First-principles data

Crystal; Space group; Case; measured; Method; Remark; Result
CaAgCoAs2; I-4m2; -1.5% biaxial strain in the (001) plane; -; SevenNet-l3i5 (machine-learned potential); -; "strain energy 2.136 meV atom⁻¹; average in-plane normal stress (+ tensile, − compressive) -1.223 GPa"
SrGa2; P6/mmm; -; -; revPBE; -; mean atomic volume 27.4 Å³ per atom
HfSiC2; R3m; -1% biaxial strain in the (0001) plane; -; HSE06@PBE; -; theoretical energy band gap 2.02 eV
tetragonal SrSnO3; I4/mcm; -; SrSnO3 (Pnma): volume = 13.13 Å³/atom (diffraction); MACE-MPA-0 (machine-learned potential); -; mean atomic volume 13.7 Å³ per atom
orthorhombic HMoZr; Amm2; -; -; PET-OMat-S (machine-learned potential); without LO-TO splitting; highest phonon wavenumber at q = 0 (without LO–TO splitting) 1515 cm-1
monoclinic PtS₄Zr; P2/m; uniaxial strain ∥ [010]: +1.5%; -; PBE+D3(BJ); -; "longest Zr–X distance (X = first-shell neighbor) 2.561 Å; average lateral strain -0.472 %"
SnHfO4; Cmmm; -; -; GLLB-SC; -; theoretical lowest direct band-gap energy E_dir 4.864 eV
HfSn3Se8; P-3m1; -2.4% biaxial strain in the (0001) plane; -; HSE06@PBE; doubtful: the step to a band edge, which was taken from another method's bands, may not hold here; theoretical lowest direct band-gap energy E_dir 0.657 eV
trigonal ordered Cd₀.₂₅Zn₀.₇₅Te; P3m1; (0001) biaxial strain, ε = -1.2%; -; PBEsol; -; frequency of the lowest Γ-point optical mode (negative values denote imaginary frequencies) 26.91 cm-1
hexagonal NTa; P6₃mc; -; NTa (P6/mmm): volume = 11.28 Å³/atom (diffraction); PBEsol; -; mean atomic volume 12.8 Å³ per atom
tetragonal ordered Cs₀.₆Rb₀.₄Br₀.₄I₀.₆; I4/mmm; uniaxially strained by +2.4% along [001], zero transverse strain; -; PET-OMAD-S (machine-learned potential); -; "strain energy 2.007 meV atom⁻¹; stress along the uniaxial loading direction (positive for tension) 0.506 GPa"
CsCl-type MnV; -; -; volume = 12.19 Å³/atom (diffraction); r2SCAN; -; mean atomic volume 11.8 Å³ per atom
Lu2Si2O7; Fd-3m; +0.5% uniaxial strain along [110]; -; r2SCAN; -; "strain energy 0.220 meV atom⁻¹; stress along the uniaxial loading direction (positive for tension) 1.856 GPa"
orthorhombic Ge₂Mn₃Pr₂; Pmma; -; -; PBE; -; "unit-cell parameter a 8.959 Å; b 4.141 Å; lattice constant c 7.521 Å"
rock-salt HgTe; -; -; HgTe (F-43m): volume = 33.85 Å³/atom (diffraction); PW91; -; mean atomic volume 28.9 Å³ per atom
orthorhombic ordered Hf₀.₇₅Zr₀.₂₅O₂; Amm2; (001) biaxial strain, ε = +1.5%; -; HSE06@PBE; -; theoretical lowest direct band-gap energy E_dir 6.220 eV
monoclinic ordered GeSe₀.₃₇₅Te₀.₆₂₅; Cm; (001) biaxial strain, ε = +3%; -; HSE06@PBE; -; theoretical lowest direct band-gap energy E_dir 0.769 eV
hexagonal As₃Cd₄Cu; P6̄m2; external pressure of 2 GPa; -; PBEsol; -; mean atomic volume 20.4 Å³ per atom
trigonal BaBi₂Mg₂; P3̄m1; (0001) biaxial strain, ε = +3%; -; PBE; -; frequency of the lowest Γ-point optical mode (negative values denote imaginary frequencies) 47.11 cm-1
trigonal FeMnPd; P3m1; in the MnFeCo lattice; -; LDA; -; "average nearest-neighbour interatomic distance 2.279 Å; mean bond length between the Pd site and its 12 nearest neighbours 2.445 Å"
O3-type CrNaO₂; -; -; -; LDA; not the ground state; maximum spin magnetic moment on a single atom 3.002 μB
monoclinic AlInO₃; Cm; -; -; PBEsol; -; mean atomic volume 11.1 Å³ per atom
orthorhombic ordered Ba₀.₅Sr₀.₅ZrO₃; Imm2; (010) biaxial strain, ε = -3%; -; rigid-ion Morse (force field); -; mean atomic volume 13.8 Å³ per atom
monoclinic Cu₃GeO₄; Cm; in the Sn₃GeO₄ lattice; -; LDA; -; magnetization M 0.00 μB/atom